With GFN1-xTB (tight binding), we obtain for In3Ga3P5As (P3m1) a bulk modulus of 67 GPa.

With GGA-PBE, we obtain for SnPbAu<sub>4</sub>P<sub>4</sub> (Amm2, orthorhombic) (-0.75% (001) biaxial strain) (remark: doubtful) a density of states at the Fermi level of 0.337 states/eV per atom.

Calculations on PbSrTi2O6 (Pmm2) with SevenNet-0 (machine-learned potential) yield a bulk modulus of 55 GPa.

With r²SCAN, we obtain for Cd<sub>2</sub>Co<sub>3</sub>Fe<sub>3</sub>C<sub>2</sub> (P4mm, tetragonal) a net moment of 1.05 μB/atom.

Calculations on SnTi<sub>2</sub>BaO<sub>6</sub> (Fm-3m, cubic) with MACE-MPA-0 (machine-learned potential) yield a bulk modulus of 176 GPa.

With EAM (force field), we obtain for Co2PtNi2 (R-3m) a volume of 11.8 Å³/atom.

With GGA-PBEsol, we obtain for As2 Ni2 Sr1 Ti1 (R3m) a density of 6.178 g/cm³, a mean distance to the nearest neighbour of 2.429 Å, a lattice constant a of 4.028 Å, a lattice constant c of 23.11 Å and a mean distance from the As site to its first shell of neighbours of 2.422 Å.

With r²SCAN, we obtain for ScInN2 (R-3m) an energy of formation of -1.07 eV/atom.

With r²SCAN, we obtain for FeAl (Pm-3m) (+2% uniaxial strain along [001]) a lowest optical phonon at the zone centre (negative if imaginary) of 349.9 cm⁻¹.

Calculations on Tl<sub>3</sub>SbTe<sub>3</sub> (R3m, rhombohedral) with GGA-PBEsol (remark: doubtful) yield a density of 7.956 g/cm³, a lattice constant a of 10.26 Å and a lattice constant c of 7.678 Å.

Calculations on WTaSe<sub>2</sub>Te<sub>2</sub> (P3m1, trigonal) ((0001) plane strained biaxially by +1.5%, remaining dimensions unchanged) with PBE+D3(BJ) yield a mean distance to the nearest neighbour of 2.655 Å, a shortest distance from W to its first shell of neighbours of 2.567 Å and a longest distance from W to its first shell of neighbours of 2.728 Å.

With PET-OMat-S (machine-learned potential), we obtain for CuAu-I-type Ga<sub>2</sub>AsSb (+2% (001) biaxial strain) an energy relative to the unstrained cell of 5.478 meV/atom and a mean in-plane stress, positive in tension of 1.575 GPa.

Calculations on Fe<sub>2</sub>BiTiO<sub>6</sub> (R3, rhombohedral) (under 3 GPa) with MACE-MPA-0 (machine-learned potential) yield a volume of 11.8 Å³/atom.

With r²SCAN, we obtain for Ce2NAs (P3m1) (on the lattice of Y2NAs) a density of states within about 0.2 eV of the Fermi level of 0.818 states/eV per atom, a mean Fermi velocity of 0.648 10⁵ m/s, a spin polarisation near the Fermi level of 99.50 % and a largest spin moment on one atom of 0.885 μB.

With GGA-PBE, we obtain for Ti<sub>3</sub>NbO<sub>8</sub> (P2/m, monoclinic) a lattice constant a of 4.707 Å, a lattice constant b of 2.983 Å, a lattice constant c of 9.419 Å, a density of 4.577 g/cm³, a mean distance to the nearest neighbour of 1.984 Å and a β of the conventional cell of 90.57 °.

When Pt (Fm-3m) is measured, the shear modulus is 64 GPa (approximate, depends on sample preparation), the Young's modulus is 170 GPa (polycrystal, wire), the C11 is 347 GPa (cubic, single crystal, 298 K) and the C12 is 250.7 GPa (cubic, single crystal). Calculations on Pt (Fm-3m) with GGA-PBE yield a density of states within about 0.2 eV of the Fermi level of 1.865 states/eV per atom, a mean Fermi velocity of 4.140 10⁵ m/s, a shear modulus (Hill average) of 54.36 GPa, a Young's modulus (Hill average) of 152.2 GPa, an elastic constant C11 of 312.5 GPa and an elastic constant C12 of 223.7 GPa.

Calculations on AgCu2Al3O6 (C2/m) (-1% biaxial strain in the (001) plane) with GGA-PBEsol yield a volume of 10.2 Å³/atom.

Calculations on Mn<sub>2</sub>BaAs<sub>2</sub> (I4/mmm, tetragonal) (under 20 GPa) with r²SCAN yield a net moment of 0.80 μB/atom.

Calculations on Ge<sub>2</sub>N<sub>2</sub>O (Cmc2<sub>1</sub>, orthorhombic) (-1% (100) biaxial strain) with GGA-PBE yield a longest distance from Ge to its first shell of neighbours of 1.847 Å and a strain normal to the (100) plane of 0.432 %.

With GGA-PBE, we obtain for PtNi2 (Immm) a volume of 12.6 Å³/atom.

Calculations on Ge<sub>7</sub>S<sub>3</sub>Se<sub>4</sub> (R3m, rhombohedral) (43% unlike-species pairs, R3m ordering) with GGA-PBE yield a volume of 22.8 Å³/atom.

With GGA-PBE, we obtain for Mn5NiSnGe (Amm2) a volume of 12.9 Å³/atom.

Calculations on Ti<sub>2</sub>ZrTaSi<sub>4</sub> (Pmmm, orthorhombic) with WC yield an energy of formation of -0.50 eV/atom.

With LDA, we obtain for Al<sub>2</sub>Ga<sub>3</sub>In<sub>3</sub>Sb<sub>8</sub> (P3m1, trigonal) (remark: doubtful: it includes the strain energy of another functional's geometry) an energy of formation of -0.08 eV/atom.

Calculations on GaIn<sub>3</sub>N<sub>4</sub> (C2/m, monoclinic) with GGA-PBEsol (remark: doubtful: the gap is so narrow that the bands may be inverted) yield a mean electron mass of 0.08 m_e.

In experiments on SnPbO3 (Fd-3m), the volume is 15.39 Å³/atom (diffraction). Calculations on cubic perovskite SnPbO<sub>3</sub> (Pm-3m, cubic) with GGA-PBE yield a volume of 14.3 Å³/atom.

With GGA-PBE, we obtain for a 2D sheet of MnI<sub>2</sub> an electron affinity of 4.33 eV.

Calculations on SnTiPb<sub>2</sub>O<sub>6</sub> (I4/mmm, tetragonal) with GGA-PBEsol yield a lattice constant a of 5.650 Å, a lattice constant c of 7.989 Å, a density of 8.815 g/cm³ and a mean distance to the nearest neighbour of 2.136 Å.

With optB88-vdW, we obtain for Ti<sub>2</sub>LaNaO<sub>6</sub> (P4/mmm, tetragonal) (using the NaLaHf<sub>2</sub>O<sub>6</sub> cell parameters) a calculated smallest direct gap of 1.857 eV.

Calculations on Ta<sub>2</sub>C (R-3m, rhombohedral) with GGA-PBEsol (remark: without LO-TO splitting) yield a top optical phonon of 688 cm-1.

Experimentally, YbSe (Fm-3m) has a volume of 26.09 Å³/atom (diffraction). Calculations on rock-salt YbSe (Fm-3m) with PBE+SOC yield a volume of 24.7 Å³/atom.

Calculations on Ge3Si3C2 (Pmm2) (+1.2% biaxial strain in the (001) plane) with GGA-PBEsol yield a lattice constant a of 3.458 Å, a lattice constant b of 3.621 Å, a lattice constant c of 20.22 Å, a density of 4.278 g/cm³, a mean distance to the nearest neighbour of 2.109 Å and a shortest distance from Ge to its first shell of neighbours of 2.100 Å.